orthorhombic Sc₃Cu₂AuSi₃ (Amm2) by DFT (PBE) => average volume per atom 16.3 Å3/atom
monoclinic ordered Sn₀.₂₅Ge₀.₇₅Te₀.₁₂₅S₀.₁₂₅Se₀.₇₅ (Cm) by SevenNet-l3i5 (machine-learned potential) (remark: doubtful: it includes the strain energy of another functional's geometry) => E_form -0.25 eV atom⁻¹
tetragonal gallium arsenide (I-4m2), neutral As-site vacancy, under +1% of biaxial strain in the (001) plane, 32-atom cell, As-rich by DFT (PBE) (remark: doubtful) => formation enthalpy 3.23 eV
BiSbSe3 (R3m), sheet, 2 layers by r²SCAN+D3(BJ) (remark: doubtful) => conduction band minimum below the vacuum level 5.02 eV
rhombohedral ordered InTe₀.₁₂₅S₀.₁₂₅Se₀.₇₅ (R3m), substitutional As impurity at the Se site (site 1 of 2), 1 in 12 by r²SCAN+D3(BJ) => unit-cell parameter a 8.134 angstrom, c-axis length 25.01 angstrom, mean dopant-site bond length (CN = 3) 2.580 angstrom, atomic volume change ΔΩ/Ω0 -0.770 %
Mg2CdZnO4 (C2/m) by DFT (PBEsol) => E_form -1.98 eV atom⁻¹
trigonal ordered CdSe₀.₅Te₀.₅ (11-20) surface (P3m1), 4.4 Å film by DFT (LDA) => E_vac − E_VBM 5.91 eV
cubic mercury telluride (F-43m) by RPBE => average volume per atom 36.7 Å3/atom; vs measured: volume 34.01 Å³/atom (diffraction)
aluminum nitride, (001)-oriented film, about 10 Å thick by revPBE => computed minimum direct band gap 3.313 eV
SnSiO4 (P21), (001) surface, 9.4 Å film by DFT (PBE) => conduction band minimum below the vacuum level 5.65 eV
hexagonal AuZnGa (P-62m) by DFT (PBEsol) => E_form -0.16 eV atom⁻¹
trigonal GeSSe (P3m1), 2D sheet, 1 layer by PBE+D3 (remark: doubtful: it includes the strain energy of another functional's geometry) => E_form -0.13 eV atom⁻¹
A-type Y2O3 (P-3m1), F substituting for O (6-fold site), under +1% of biaxial strain in the (0001) plane, 1 in 18 by SevenNet-0+D3(BJ) (machine-learned potential) => substitutional energy 0.47 eV
tetragonal Mn₂PdNi (P4/mmm) by PET-OMat-S (machine-learned potential) => Voigt–Reuss–Hill shear modulus 47.92 GPa, aggregate Young's modulus Y (VRH) 128.2 GPa, elastic constant C11 177.2 GPa, elastic constant C12 79.21 GPa, elastic constant C13 132.6 GPa, elastic constant C33 175.1 GPa
orthorhombic ordered GaP₀.₂₅As₀.₅Sb₀.₂₅ (Pmm2), neutral Sb on the As site (site 2 of 2), 32-atom cell, from the pure elements by MACE-MPA-0+D3(BJ) (machine-learned potential) => formation enthalpy 0.57 eV
monoclinic ordered NbZr₀.₅Ti₀.₅O₄ (Pm) by PBE+U => density of states within about 0.4 eV of the Fermi energy 0.428 states/eV per atom, spin polarization near the Fermi level 40.13 %, largest on-site spin moment 0.722 Bohr magnetons
tetragonal Fe₂CuNi (P4/mmm) by DFT (PBE) => unit-cell parameter a 2.531 angstrom, c-axis length 7.325 angstrom, mass per unit volume 8.278 g/cm3, ⟨dNN⟩ 2.523 angstrom, separation of the closest pair of atoms 2.520 angstrom
rhombohedral SrPb₃S₂Se₂ (R-3m), substitutional Ba impurity at the Sr site, 1 in 4 by PW91 => computed width of the largest electronic gap close to EF 0.712 eV, computed HOMO-LUMO energy gap ΔEHL 0.712 eV
In3GaN3As (P3m1), (11-20) surface, 5.4 Å film by hybrid DFT (HSE06) => conduction band minimum below the vacuum level 4.42 eV
Hf2ZrSSe5 (Cm) by DFT (LDA) => orientationally averaged effective hole mass (harmonic average) 0.540 m₀
monoclinic HfSn₂Se₆ (C2/m) by PBE+D3(BJ) (remark: doubtful) => density of states within about 0.2 eV of the Fermi energy 0.126 states/eV per atom
diamond-cubic germanium (111) surface (Fd-3m), 16.4 Å film, hydrogen-capped by DFT (PBEsol) => E_vac − E_VBM 4.35 eV
trigonal KNaGe₇ (P3m1) by PET-OMAD-S (machine-learned potential) => average volume per atom 21.2 Å3/atom
orthorhombic Co₂PdPt₃Ni₂ (Amm2) by rVV10 => net spin moment 0.81 Bohr magnetons per atom
hcp nickel (10-10) surface (P6₃/mmc), 10.6 Å film by DFT (PBEsol) => density of states within about 0.2 eV of the Fermi energy 1.911 states/eV per atom, spin polarization near the Fermi level -82.67 %, largest on-site spin moment 0.696 Bohr magnetons
3R-molybdenum diselenide by DFT (LDA) => average volume per atom 19.3 Å3/atom
orthorhombic Fe₃NiP₂ (Pmn2₁) by DFT (PBEsol) => unit-cell parameter a 3.504 angstrom, cell parameter along the b axis 5.558 angstrom, c-axis length 6.516 angstrom, mass per unit volume 7.541 g/cm3, ⟨dNN⟩ 2.171 angstrom, average distance from P to its 9 nearest neighbors 2.314 angstrom
CdI2-type hafnium diselenide, 2D sheet, 2 layers by PBE+D3(BJ) => ⟨dNN⟩ 2.669 angstrom, thickness t measured between outermost atomic centres 9.275 angstrom, avg. interlayer spacing 6.106 angstrom
monoclinic In₄Ga₂PAs₅ (Cm) by SCAN (remark: doubtful: it includes the strain energy of another functional's geometry) => E_form -0.32 eV atom⁻¹
tetragonal Mo₆MnFeAl₄ (I4mm) by revTPSS => net spin moment 0.07 Bohr magnetons per atom
AlCu (P-6m2), (11-20) surface, 11.0 Å film by DFT (PBE) => density of states within about 0.2 eV of the Fermi energy 0.280 states/eV per atom
rhombohedral ordered InP₀.₆As₀.₄ (R3m) by DFT (PBEsol) => average volume per atom 26.5 Å3/atom